Comparing methods with experiment: lattice thermal conductivity at 300 K

monoclinic CoAs2
- calculated, PET-OMat-S (machine-learned potential): 18.96 W/(m K)
- calculated, GGA-PBEsol: 26.97 W/(m K)
- calculated, r²SCAN: 27.58 W/(m K)
- calculated, Boltzmann equation in PET-MAD, on a structure that the potential relaxed and DFT didn't, by the Boltzmann equation in a learned potential: 24.43 W/(m K)
- calculated, Boltzmann equation in r2SCAN: 27.8 W/(m K)
- experiment: 11.7 W/(m K) (thermal conductivity, polycrystal, 300 K, total thermal conductivity)

Al5BO9 (Cmc21)
- calculated, Boltzmann equation in PET-MAD, on a structure that the potential relaxed and DFT didn't, by the Boltzmann equation in a learned potential: 8.89 W/(m K)
- experiment: 4.96 W/(m K) (thermal conductivity, ceramic, 298 K, 99% dense)

orthorhombic GeS
- calculated, r2SCAN+rVV10: 5.7 W/(m K)
- calculated, Boltzmann equation in r2SCAN+D4: 5.64 W/(m K)
- calculated, Boltzmann equation in r2SCAN+rVV10: 5.73 W/(m K)
- calculated, Boltzmann equation in PET-OMAD, on a structure that the potential relaxed and DFT didn't, by the Boltzmann equation in a learned potential: 3.12 W/(m K)
- calculated, Boltzmann equation in r2SCAN+D3: 5.58 W/(m K)
- experiment: 2 W/(m K) (thermal conductivity, single crystal, 298 K, approximate)

W (Im-3m)
- calculated, r²SCAN: 190 W/(m K)
- experiment: 166.2 W/(m K) (thermal conductivity, 273 to 373 K)
- experiment: 174 W/(m K) (thermal conductivity, bcc, 298 K)
- experiment: 1.7 W/(cm K), or 170 W/(m K) (thermal conductivity, bcc, 298 K)
- experiment: 173 W/(m K) (thermal conductivity, 298 K, bulk)

Mn3B4 (Immm)
- calculated, r²SCAN: 60 W/(m K)
- experiment: 8.6 W/(m K) (thermal conductivity)
- experiment: 8.58 W/(m K) (thermal conductivity)

Zn4B6O13 (I-43m)
- calculated, Boltzmann equation in PET-MAD, on a structure that the potential relaxed and DFT didn't, by the Boltzmann equation in a learned potential: 28.81 W/(m K)
- experiment: 30 W/(m K) (thermal conductivity, 298 K)

CsCl-type CsI (Pm-3m)
- calculated, r2SCAN+rVV10: 1.1 W/(m K)
- experiment: 1.1 W/(m K) (thermal conductivity, 300 K)
- experiment: 1 W/(m K) (thermal conductivity)

tetradymite-type Bi2TeSe2
- calculated, PET-MAD-S 1.6+D3(BJ) (machine-learned potential): 2.132 W/(m K)
- calculated, r2SCAN+D3(BJ): 1.671 W/(m K)
- calculated, r2SCAN+rVV10: 1.7 W/(m K)
- calculated, rev-vdW-DF2: 1.775 W/(m K)
- calculated, PET-OMat-S+D3(BJ) (machine-learned potential): 1.949 W/(m K)
- experiment: 1.45 W/(m K) (thermal conductivity, total, n-type)

LiMgPO4 (Pnma)
- calculated, r²SCAN: 5.4 W/(m K)
- calculated, Boltzmann equation in r2SCAN: 5.3 W/(m K)
- experiment: 7.1 W/(m K) (thermal conductivity, ceramic, sintered at 950 °C)

calcite-type ScBO3
- calculated, Boltzmann equation in PET-MAD, on a structure that the potential relaxed and DFT didn't, by the Boltzmann equation in a learned potential: 16.36 W/(m K)
- calculated, Boltzmann equation in the hybrid HSE06, by the Boltzmann equation in HSE06: 18.42 W/(m K)
- calculated, r²SCAN: 18 W/(m K)
- calculated, Boltzmann equation in r2SCAN: 17.94 W/(m K)
- calculated, GGA-PBEsol: 15.15 W/(m K)
- experiment: 23 W/(m K) (thermal conductivity, along c, 300 K, absolute steady-state longitudinal heat flow)

orthorhombic MgSiN2 (Pna21)
- calculated, r²SCAN: 58 W/(m K)
- calculated, Boltzmann equation in r2SCAN: 58.3 W/(m K)
- calculated, Boltzmann equation in r2SCAN+rVV10: 59.59 W/(m K)
- calculated, Boltzmann equation in the hybrid HSE06: 58.5 W/(m K)
- calculated, Boltzmann equation in the hybrid HSE06, by the Boltzmann equation in HSE06: 58.52 W/(m K)
- experiment: 23 W/(m K) (thermal conductivity, polycrystal, 300 K)
- experiment: 21.9 W/(m K) (thermal conductivity, ceramic)

AgInTe2 (I-42d)
- calculated, Boltzmann equation in PET-MAD, on a structure that the potential relaxed and DFT didn't, by the Boltzmann equation in a learned potential: 1.72 W/(m K)
- experiment: 0.015 W/(cm K), or 1.5 W/(m K) (thermal conductivity, chalcopyrite)
- experiment: 0.8 W/(m K) (thermal conductivity, chalcopyrite, polycrystal, total thermal conductivity)
- experiment: 1.57 W/(m K) (thermal conductivity, polycrystal, 295 K, less the electrons' part, laser flash)

VO2(M1)
- calculated, r2SCAN+U: 5.4 W/(m K)
- experiment: 3.5 W/(m K) (thermal conductivity, polycrystal, 99% dense, 295 K, laser flash)

BiTeI (P3m1)
- calculated, rVV10: 2.05 W/(m K)
- calculated, Boltzmann equation in r2SCAN+D4: 2.27 W/(m K)
- calculated, PET-MAD-S 1.6+D3(BJ) (machine-learned potential): 2.241 W/(m K)
- calculated, r2SCAN+rVV10: 2.3 W/(m K)
- experiment: 1 W/(m K) (thermal conductivity, polycrystal, 300 K, less the electrons' part, laser flash with Dulong-Petit heat capacity)

tetragonal TlInTe2
- calculated, Boltzmann equation in r2SCAN+rVV10: 0.54 W/(m K)
- calculated, GGA-PBEsol: 0.48 W/(m K)
- calculated, r2SCAN+rVV10: 0.53 W/(m K)
- calculated, Boltzmann equation in PBEsol: 0.45 W/(m K)
- experiment: 0.5 W/(m K) (thermal conductivity, 295 K)
- experiment: 0.46 W/(m K) (thermal conductivity, 303 K, lattice part)

paracostibite CoSbS
- calculated, r²SCAN: 15 W/(m K)
- calculated, Boltzmann equation in r2SCAN: 15.38 W/(m K)
- calculated, Boltzmann equation in the hybrid HSE06: 20.93 W/(m K)
- experiment: 7.86 W/(m K) (thermal conductivity, polycrystal, 98% dense, 300 K, laser flash with DSC heat capacity)